Simulation summary

AlGaInP3 (Imm2, #44) was studied in HSE06@PBE, where its calculated minimum direct energy gap equals 2.150 eV.

Within DFT-HSE06, MgGeO3 (P4mm, #99) is found to have a calculated minimum direct energy gap of 4.110 eV. Measurements on MgGeO3 (Pbca) find an optical gap of 5.68 eV (polycrystal, 295 K, diffuse reflectance).

α-cristobalite GeO2 (P41212) (-0.5% uniaxial strain along [110]) was studied in PBE0@PBE, where its calculated minimum direct energy gap equals 6.079 eV. In the lab, unstrained GeO2 (rutile, P42/mnm) shows a band gap of 4.68 eV.

AlY2ScO6 (R3, #146) (on the lattice of ScIn2AlO6) was studied in HSE03, where its calculated minimum direct energy gap equals 6.229 eV.

Ca2ZrTiO6 (Fm-3m) (on the lattice of Sr2ZrTiO6) was studied in RPBE, where its calculated minimum direct energy gap equals 2.384 eV.

monoclinic VAg3O4 (+3% biaxial strain in the (001) plane) was studied in PBE0, where its calculated minimum direct energy gap equals 3.242 eV.

V2ScK2CsO8 (P-3m1, #164) was studied in DFT-HSE06, where its calculated minimum direct energy gap equals 4.668 eV.

LiInCl2 (P4/mmm) was studied in DFT-HSE06, where its calculated minimum direct energy gap equals 3.328 eV.

SnSc2SrO6 (R32, #155) was studied in LAK, where its calculated minimum direct energy gap equals 2.038 eV.

Within DFT (LDA), BaSrFeH6 (F-43m) is found to have a calculated minimum direct energy gap of 1.154 eV.

h-ScN (P63/mmc) (-2% uniaxial strain along [0001]) was studied in revPBE+D3(BJ)-ATM, where its calculated minimum direct energy gap equals 1.181 eV. In experiments on unstrained ScN (rock-salt, Fm-3m), the smallest direct gap is 2.1 eV.

Within GW (G0W0@PBE), Sr2HfZrO6 (P4/mmm) is found to have a calculated minimum direct energy gap of 5.356 eV.

Within DFT-PBE, AgScS2 (R3m, #160) (+1.5% shear strain between [0001] and [11-20]) is found to have a calculated minimum direct energy gap of 1.884 eV.

Within GW (G0W0@PBE), Al2GaAs3 (P3m1, #156) (on the lattice of GaAl2P3) is found to have a calculated minimum direct energy gap of 2.590 eV.

LaLi2InO4 (C2/m) (at 10 GPa) was studied in PBE0@PBE, where its calculated minimum direct energy gap equals 5.316 eV.

AlGa2In3N6 (Cm, #8) was studied in r²SCAN+D3(BJ), where its calculated minimum direct energy gap equals 1.095 eV.